{"compound": "Ge3Si3N8", "space_group": "Pm", "system": "-1% biaxial strain in the (001) plane", "method": "GGA-PBEsol", "computed E_g^dir [eV]": 3.341}
{"compound": "alpha-LiAlO2", "space_group": "R-3m", "method": "GGA-PBEsol", "a-axis lattice constant [Å]": 2.803, "c [Å]": 14.19, "ρ_calc [g/cc]": 3.401, "nearest-neighbor distance averaged over all atoms [Å]": 1.962, "measured": "a = 2.799, c = 14.18 Å, density 3.41 g/cm³ (α)"}
{"compound": "shandite-type SnInCo3S2", "system": "[11-20]–[0001] shear strain: +1.5%", "method": "GGA-PBE", "E(ε) − E(0) [meV atom⁻¹]": 0.624, "shear stress σ_s [GPa]": 0.847}
{"compound": "ordered WS1.5Te0.5", "space_group": "Pmc21, no. 26", "system": "uniaxial [100] strain of -3.6%", "method": "PBE+D3(BJ)", "E(ε) − E(0) [meV atom⁻¹]": 18.26, "axial stress under uniaxial loading (tensile positive) [GPa]": -8.736, "hole effective mass (harmonic mean over directions) [m_e]": 1.187}
{"compound": "Al2MgO4 spinel", "method": "LDA", "volume [Å³ per atom]": 9.3, "measured": "volume 9.45 Å³/atom (diffraction)"}
{"compound": "ordered CoPtSi0.5Ge0.5", "space_group": "P3m1, no. 156", "method": "GGA-PBEsol", "volume [Å³ per atom]": 13.4}
{"compound": "PdCoGe2", "space_group": "P21, no. 4", "system": "ε_biax = -1% in the (001) plane", "method": "GGA-PBEsol", "mean density of states in a window of roughly ±0.2 eV centred on E_F [states/eV per atom]": 0.500, "E(ε) − E(0) [meV atom⁻¹]": 0.807, "⟨σ_∥⟩ (tension positive) [GPa]": -0.856}
{"compound": "ordered Hf0.5Zr0.5NbN2", "space_group": "P2/m, no. 10", "system": "same cell size and shape as HfTiNb2N4", "method": "GGA-PBE", "mean density of states in a window of roughly ±0.2 eV centred on E_F [states/eV per atom]": 0.332}
{"compound": "ordered Ta0.5Nb0.5MoC", "space_group": "P3m1, no. 156", "method": "PET-OMat-S (machine-learned potential)", "compression modulus [GPa]": 241}
{"compound": "ordered Sn0.25Ge0.75Se", "space_group": "C2/m, no. 12", "method": "PBE0", "remark": "doubtful: the k-points may have missed a band edge, or a crossing of bands", "computed E_g [eV]": 0.68}
{"compound": "Cd2Zn8S8TeSe", "space_group": "Pm", "system": "-1.5% uniaxial strain along [100]", "method": "GGA-PBEsol", "volume [Å³ per atom]": 21.3}
{"compound": "TiZr2Hf3N6", "space_group": "Cm, no. 8", "system": "uniaxial [100] strain of -1%", "method": "MACE-MPA-0 (machine-learned potential)", "E(ε) − E(0) [meV atom⁻¹]": 1.405, "axial stress under uniaxial loading (tensile positive) [GPa]": -3.947}